Within DFT (r2SCAN), Rb2AgBi (space group Cmcm, #63) is found to have a theoretical band-gap energy of 1.07 eV.
Within hybrid DFT (HSE06), AgScP2S6 (space group P-31c, #163) is found to have a theoretical direct gap Eg^dir of 2.99 eV.
Hg2Ge3S7 (space group P2, #3) was studied in DFT (r2SCAN), where its ρ equals 4.43 g/cm³, its energy relative to competing phases equals 51 meV atom⁻¹ and its cohesive energy of the solid equals 3.06 eV atom⁻¹.
NaLa3SnS3 (space group Pm-3m, #221) was studied in r²SCAN+rVV10, where its weight loss as sulfur in the first decomposition step equals 4.9 %.
LaHCl2 (space group P6_3/mmc, #194) was studied in rev-vdW-DF2, where its interlayer sliding barrier equals 1.21 meV/Å².
MgNi4ZnP2 (space group Pm, #6) was studied in DFT (r2SCAN), where its heat of formation equals -0.38 eV atom⁻¹.
Within DFT (r2SCAN), SrZn2 (space group P6_3/mmc, #194) is found to have a ρ of 5.44 g/cm³, an energy relative to competing phases of 48 meV atom⁻¹, a cohesive energy of the solid of 1.78 eV atom⁻¹ and a density of states at the Fermi energy of 0.49 per eV per atom.
CoZrI4Br2 (space group C2/m) was studied in r²SCAN+U, where its heat of formation equals -0.92 eV atom⁻¹.
NO2Cl (space group Cmc2_1, #36) was studied in r²SCAN+D4, where its cell volume per atom equals 17.8 Å³ per atom.
Cu2AlBS4 (space group P222_1, #17) (spin-paired calculation) was studied in r²SCAN+rVV10, where its heat of formation equals -0.69 eV atom⁻¹.
Within DFT (PBE), P (space group Pm-3m) is found to have a ρ of 3.51 g/cm³, an energy relative to competing phases of 129 meV atom⁻¹, a cohesive energy of the solid of 3.38 eV atom⁻¹ and a density of states at the Fermi energy of 0.32 per eV per atom. As measured, P (white, I-43m) has a cohesive energy of 315 kJ/mol (enthalpy of atomization at 298 K). As measured, P (yellow, I-43m) has a density of 1819 kg/m³ (293 K).
MnAlSb2O6 (space group P-1) was studied in r²SCAN+rVV10, where its cell volume per atom equals 14.3 Å³ per atom.
Within evGW0, CaSO4 (space group I4_1/amd, #141) is found to have a theoretical band-gap energy of 10.22 eV.
Within DFT (r2SCAN), 1T-MnS2 is found to have a cell volume per atom of 19.5 Å³ per atom. When MnS2 (Pa-3) is measured, the volume is 18.76 Å³/atom (diffraction).
NaCl-type CeN was studied in derived from PBEsol and from the RPA on formation and cohesion (on PBE's orbitals), where its random-phase approximation (RPA) correction to the energy of formation equals -0.09 eV atom⁻¹.
Within DFT (PBE), GdTiGe (space group I4/mmm, #139) is found to have a shear modulus of elasticity of 52 GPa and an elastic modulus (E) of 128 GPa.
Ca2Co3Fe2O10 (space group P1, #1) was studied in DFT (r2SCAN), where its heat of formation equals -1.87 eV atom⁻¹.
Sr5Sb3H (space group P63/mcm) was studied in DFT (PBE), where its cell volume per atom equals 31.9 Å³ per atom.
ZrBr (space group P3m1, #156) was studied in r²SCAN+rVV10, where its net spin moment equals 0.00 μB per atom.
Within BEEF-vdW, LaScTe3 (space group Pnma) is found to have a ρ of 5.77 g/cm³.
Ta2CS2 (space group R-3m, #166) was studied in HSE06+D3, where its cell volume per atom equals 14.8 Å³ per atom.
Within r²SCAN+U, RbNiF4 (space group P4/mmm) is found to have a max. atomic moment of 0.87 μ_B, a saturation magnetisation μ_0M_s of 0.00 T and an energy of the lowest non-ferromagnetic order relative to the ferromagnetic state of -5 meV per magnetic atom.
Ba2AgTaO6 (space group Fm-3m, #225) was studied in DFT (r2SCAN), where its heat of formation equals -2.45 eV atom⁻¹.
Tl3SbS3 (space group R3m, #160) was studied in DFT (r2SCAN), where its theoretical direct gap Eg^dir equals 1.78 eV.
Within PBEsol, harmonic, K2NaSb (space group P4_2/mmc, #131) (element: Na) is found to have a minimum PBEsol ω_opt at Γ (< 0 if imaginary) of 28 cm^-1, a PBEsol wavenumber of the highest mode at q = 0 with no LO-TO correction of 153 cm^-1, a min ωph(q) over cell-doubling q (PBEsol, < 0 if imaginary) of -20 cm^-1, a GGA-PBEsol frequency of the leading phonon instability (negative, 0 if absent) of -20 cm^-1 and a highest phonon frequency calculated with PBEsol of 162 cm^-1.
Within r²SCANh, ZnBeGe2N4 (space group Pmm2, #25) is found to have a heat of formation of -0.52 eV atom⁻¹.
BeWN2 (space group P6_3mc, #186) was studied in DFT (r2SCAN), where its shear modulus of elasticity equals 195 GPa and its elastic modulus (E) equals 483 GPa.
TaVCo (space group Cmcm, #63) was studied in DFT (r2SCAN), where its max. atomic moment equals 0.48 μ_B, its saturation magnetisation μ_0M_s equals 0.00 T, its absolute DOS spin polarization at EF equals 0.0 % and its energy of the lowest non-ferromagnetic order relative to the ferromagnetic state equals 0.0 meV per magnetic atom.
Within r²SCAN+rVV10, TaTe4I (space group P-1) is found to have a ρ of 6.93 g/cm³, an energy relative to competing phases of -20 meV atom⁻¹ and a cohesive energy of the solid of 3.62 eV atom⁻¹.
Pd2AgTe (space group Fm-3m, #225) was studied in r²SCAN+rVV10, where its ρ equals 10.72 g/cm³, its energy relative to competing phases equals 84 meV atom⁻¹, its cohesive energy of the solid equals 3.83 eV atom⁻¹ and its density of states at the Fermi energy equals 0.38 per eV per atom.
TlCrO3 (space group Pnma) was studied in r²SCAN+U, where its largest altermagnetic splitting between spin-up and spin-down bands equals 0.12 eV, its average altermagnetic spin splitting equals 0.022 eV and its E(lowest non-altermagnetic order) − E(lowest altermagnetic order) equals 3.6 meV per magnetic atom.
Within DFT (r2SCAN), Rb4Cu4S5 (space group Cmmm) is found to have a net spin moment of 0.00 μB per atom.